| Formula | Symmetry | System | Theory | Result | measured |
|---|---|---|---|---|---|
| face-centered cubic Co | - | - | DFT (PBEsol) | elastic stiffness coefficient c12 192.4 GPa; elastic stiffness coefficient c44 162.1 GPa; maximum local spin moment 1.613 μB; VRH Poisson's ratio 0.293; polycrystalline longitudinal sound velocity 6.419 km s⁻¹; aggregate shear-wave velocity V_S 3.472 km s⁻¹ | C12 = 160 GPa (298 K), C44 = 92 GPa (298 K), Poisson's ratio = 0.337 (β (fcc), 298 K); Co (cubic close-packed (fcc), nanocrystalline, Fm-3m): ordered moment = 1.8 μB (film, 21.6 nm, for Co, 300 K, SQUID magnetometry); Co (hcp, P63/mmc): longitudinal speed of sound = 5730 m/s, or 5.73 km/s (293 K), transverse speed of sound = 3037 m/s, or 3.037 km/s (polycrystal) |
| Sc2AlN3 | P-3m1 | on the lattice of Sc2GaN3 | DFT (PBE) | B_0 178 GPa | - |